First-principles data

gamma-GaSe [R3m], sheet, 1 layer
functional: DFT (LDA)
remark: doubtful: it includes the strain energy of another functional's geometry
formation energy: -0.51 eV per atom

orthorhombic Mg6SiSn2(001) slab [Immm], slab thickness = 14.0 Å
functional: DFT (LDA)
remark: doubtful: it includes the strain energy of another functional's geometry
surface energy: 0.72 J/m²

Sc2Pt3Si2 [Pbam], neutral Si interstitial, 28-atom cell
functional: DFT (PBE)
largest shift of a host atom: 0.459 Å

monoclinic K2Mg2SbAs [C2/c], point defect Se_As, 1 out of 4
functional: MACE-MPA-0 (machine-learned potential)
substitution energy: -0.95 eV

orthorhombic Ti2NbWCo8 [Pmm2], neutral point defect V_Ti (next to 12 Co, 2 Ti and 2 W), supercell size: 24 atoms, reference: pure elements
functional: MACE-MPA-0 (machine-learned potential)
formation energy: 3.47 eV

monoclinic Nb3WO8 [C2/m]
functional: PET-OMAD-S (machine-learned potential)
volume: 11.5 Å³ per atom

zincblende Si0.5Ge0.5
functional: HSE06@PBE
calculated band gap: 1.11 eV
experimental value: Si0.5Ge0.5 (alloy, amorphous): optical gap = 1.43 eV (film, hydrogenated a-Si,Ge:H, about 50 at.% Ge, magnetron sputtered, Tauc plot)

Al4GeO8 [C2/m]
functional: DFT (LDA)
remark: doubtful: it includes the strain energy of another functional's geometry
formation energy: -3.05 eV per atom

monoclinic Zr3TiPt4Si4 [Pm], point defect Ni_Pt (site 4 of 4), 1 out of 8
functional: DFT (r2SCAN)
substitution energy: 0.79 eV

Mg2Mo3O8 [P63mc], N substituting for O (next to 1 Mg and 3 Mo), 1 in 16
functional: RPBE
remark: doubtful: it includes the strain energy of another functional's geometry
substitution energy: 3.05 eV

cubic HgMnO3 [Pm-3m]
functional: DFT (PBE)
shear modulus (Hill average): 57.15 GPa
Young's modulus (Hill average): 154.8 GPa
elastic constant C11: 230.8 GPa
elastic constant C12: 149.6 GPa
elastic constant C44: 71.87 GPa
largest spin moment on one atom: 2.322 μB

CaF2-type NiSi2(111) slab, slab thickness = 12.6 Å
functional: DFT (r2SCAN)
work function: 4.69 eV
experimental value: NiSi2 (Fm-3m): work function = 5.03 eV

monoclinic In2Ga2AlPAs4 [Cm]
functional: PET-OMat-S (machine-learned potential)
longitudinal speed of sound in a polycrystal: 4.630 km/s
transverse speed of sound in a polycrystal: 2.632 km/s
elastic Debye temperature: 296.8 K

rhombohedral ordered Sn0.25Ge0.75(11-20) slab [R3m], H-capped slab of thickness 12.7 Å
functional: DFT (r2SCAN)
electron affinity: 4.05 eV

monoclinic CaCdBr4 [P2/m], sheet, 2L
functional: PBE+D3(BJ)
electron affinity: 4.11 eV

orthorhombic TiTaNbC3 [Imm2]
functional: DFT (PBEsol)
volume: 10.6 Å³ per atom

monoclinic CuBr2 [C2/m], sheet, 2L
functional: PBEsol+D3(BJ)
density of states within about 0.2 eV of the Fermi level: 0.675 states/eV per atom

tetragonal PbO [P4/nmm]
functional: DFT (r2SCAN)
remark: doubtful: it includes the strain energy of another functional's geometry
formation energy: -1.32 eV per atom
experimental value: formation enthalpy = -219 kJ/mol (litharge (red), 298.15 K)

tetragonal CoAu [P4/mmm]
functional: MACE-MPA-0 (machine-learned potential)
volume: 14.6 Å³ per atom

SnSe2O6 [Pa-3]
functional: DFT (r2SCAN)
lattice constant a: 8.232 Å
experimental value: a = 8.172 Å (single crystal, single-crystal X-ray diffraction)

hexagonal Nb4VSe8 [P6_3/mmc], neutral vanadium-on-Nb antisite defect (site 2 of 2), 26-atom simulation cell
functional: DFT (PBEsol)
mean outward shift of the defect site's first shell of neighbours: -0.069 Å
largest shift of a host atom: 0.070 Å

TiV4Si3 [I4/mcm], (101) surface, 4.2 Å film
functional: DFT (LDA)
density of states within about 0.2 eV of the Fermi level: 0.976 states/eV per atom

alpha-Sn [Fd-3m], point defect Ga_Sn, 1 out of 32
functional: DFT (r2SCAN)
remark: doubtful
substitution energy: -0.07 eV

trigonal WSiC2(11-20) slab [P3m1], slab thickness = 9.3 Å
functional: DFT (LDA)
density of states within about 0.2 eV of the Fermi level: 0.347 states/eV per atom

chalcopyrite AgGaS2(110) slab [I-42d], slab thickness = 8.2 Å
functional: PET-OMAD-S (machine-learned potential)
surface energy: 0.40 J/m²

rhombohedral MoAsBr [R3m], sheet, 2L
functional: DFT (LDA)
cleavage energy: 0.71 J/m²

orthorhombic GeSe2 [Fdd2], point defect Sb_Ge (site 1 of 2), doped with 8.33% antimony
functional: DFT (PBE)
net spin moment of the cell: 1 μB
largest spin moment on one atom: 0.140 μB

rhombohedral ordered In0.5Ga0.5Te(11-20) slab [R-3m], slab thickness = 8.3 Å
functional: DFT (LDA)
surface energy: 0.39 J/m²

tetragonal ThCu2Ge2(100) slab [I4/mmm], slab thickness = 6.2 Å
functional: DFT (PBEsol)
mean distance to the nearest neighbour: 2.536 Å
distance between the film's outermost nuclei: 4.446 Å
shortest distance between two atoms: 2.372 Å

tetragonal TiCrN2(110) slab [P4/mmm], slab thickness = 4.2 Å
functional: DFT (PBE)
net magnetic moment: 0.73 μB per atom

NbWTe4 [P-6m2], neutral O interstitial, 24-atom cell
functional: DFT (PBE)
density of states within about 0.4 eV of the Fermi level: 0.219 states/eV per atom

zincblende InN, neutral point defect V_In, 32-atom simulation cell
functional: DFT (PBEsol)
remark: doubtful
largest spin moment on one atom: 0.223 μB